Calculated properties

Within PBE+U, MnGeVO4 (space group I212121, no. 24) is found to have a lattice parameter a of 6.076 Å, a b of 8.777 Å and a c of 12.22 Å.
Within GGA-PBEsol, Mg2GeSiO6 (space group R3, no. 146) (biaxial ε_∥ = -1.2%, (0001) plane) is found to have a lattice parameter a of 4.802 Å, a c of 13.72 Å, a ρ of 4.460 g/cm^3, a mean distance to the closest neighbouring atom of 1.842 Å, a shortest Si nearest-neighbour distance of 1.766 Å and a longest Si bond length in the first coordination shell of 1.837 Å.
When unstrained Ca2ZnN2 (I4/mmm) is measured, a = 3.583, c = 12.658 Å (powder X-ray diffraction). Ca2ZnN2 (space group I4/mmm, no. 139) (biaxial ε_∥ = +0.8%, (001) plane) was studied in GGA-PBEsol, where its lattice parameter a equals 3.578 Å, its c equals 12.43 Å, its ρ equals 3.623 g/cm^3, its mean distance to the closest neighbouring atom equals 2.039 Å, its shortest Ca nearest-neighbour distance equals 2.364 Å and its longest Ca bond length in the first coordination shell equals 2.538 Å.
Within GGA-PBE, CdMn3Te4 (space group P-3m1, no. 164) (ISPIN = 1) is found to have a lattice parameter a of 4.185 Å, a c of 10.85 Å, a ρ of 7.949 g/cm^3 and a mean distance to the closest neighbouring atom of 2.599 Å.
Within PBE+D3(BJ), WCrO6 (space group Pm) is found to have a lattice parameter a of 3.938 Å, a b of 6.423 Å, a c of 5.091 Å, a ρ of 4.607 g/cm^3, a mean distance to the closest neighbouring atom of 1.681 Å and a lattice parameter β (conventional cell) of 111.7 degrees.
Measurements on WO3 (monoclinic, P21/c) find a = 7.297, b = 7.528, c = 7.68 Å (powder, P21/n setting, XRD Rietveld refinement, on the paper's own axes). Measurements on unstrained WO3 (monoclinic, P21/c) find a density of 7.2 g/cm³. Within GGA-PBEsol, monoclinic WO3 (space group P21/c, no. 14) (biaxial ε_∥ = +1%, (001) plane) is found to have a lattice parameter a of 7.691 Å, a b of 7.574 Å, a c of 7.647 Å, a ρ of 6.913 g/cm^3, a mean distance to the closest neighbouring atom of 1.811 Å and a shortest O nearest-neighbour distance of 1.804 Å.
Cu2NiWO6 (space group R3, no. 146) was studied in GGA-PBEsol, where its lattice parameter a equals 5.048 Å, its c equals 13.80 Å, its ρ equals 7.618 g/cm^3 and its mean distance to the closest neighbouring atom equals 1.934 Å.
InGaS2 (space group R3m, no. 160) (biaxial ε_∥ = -2%, (0001) plane) was studied in PBE+D3(BJ), where its lattice parameter a equals 3.648 Å, its c equals 23.91 Å, its ρ equals 4.495 g/cm^3, its mean distance to the closest neighbouring atom equals 2.423 Å, its shortest Ga nearest-neighbour distance equals 2.357 Å and its longest Ga bond length in the first coordination shell equals 2.622 Å.
In the lab, KHS (P21/m) shows a = 4.306, b = 4.91, c = 6.538 Å (4 K, neutron powder diffraction, on the paper's own axes). In the lab, KHS (R-3m) shows a density of 1.69 g/cm³. Within GGA-PBEsol, KHS (space group P21/m, no. 11) is found to have a lattice parameter a of 4.272 Å, a b of 4.868 Å, a c of 6.493 Å, a ρ of 1.811 g/cm^3, a mean distance to the closest neighbouring atom of 1.875 Å and a lattice parameter β (conventional cell) of 101.5 degrees.
Within PBE+U, GdCo2Pb9 (space group P6/mmm, no. 191) is found to have a lattice parameter a of 9.406 Å and a c of 4.466 Å.
W3MoSi8 (space group C2/m, no. 12) was studied in GGA-PBEsol, where its lattice parameter a equals 12.40 Å, its b equals 3.203 Å, its c equals 8.458 Å, its ρ equals 9.014 g/cm^3, its mean distance to the closest neighbouring atom equals 2.596 Å and its lattice parameter β (conventional cell) equals 106.9 degrees.
Within r²SCAN, RuRh (space group C2, no. 5) (at 12 GPa) is found to have a lattice parameter a of 8.027 Å, a b of 4.633 Å, a c of 5.015 Å, a ρ of 12.86 g/cm^3, a mean distance to the closest neighbouring atom of 2.618 Å and a shortest Ru nearest-neighbour distance of 2.616 Å.
Pb5C3Ge2 (space group P3m1, no. 156) (at 1.5 GPa) was studied in r²SCAN, where its lattice parameter a equals 3.732 Å, its c equals 19.06 Å, its ρ equals 8.792 g/cm^3, its mean distance to the closest neighbouring atom equals 2.436 Å, its shortest Pb nearest-neighbour distance equals 2.273 Å and its volumetric change equals -3.970 %.
Within GGA-PBEsol, InAlPBi (space group R3m, no. 160) (biaxial ε_∥ = -3%, (0001) plane) is found to have a lattice parameter a of 4.193 Å, a c of 21.47 Å, a ρ of 5.818 g/cm^3, a mean distance to the closest neighbouring atom of 2.482 Å, a shortest P nearest-neighbour distance of 2.357 Å and a longest P bond length in the first coordination shell of 2.561 Å.
Within PBE+D3(BJ), H4GaNF4 (space group I4/mcm) is found to have a lattice parameter a of 5.321 Å, a c of 12.82 Å, a ρ of 2.996 g/cm^3 and a mean distance to the closest neighbouring atom of 1.463 Å.
Within GGA-PBE, Ba2GaSbO6 (space group P4/mmm) is found to have a lattice parameter a of 4.059 Å, a c of 8.352 Å, a ρ of 6.785 g/cm^3 and a mean distance to the closest neighbouring atom of 2.166 Å.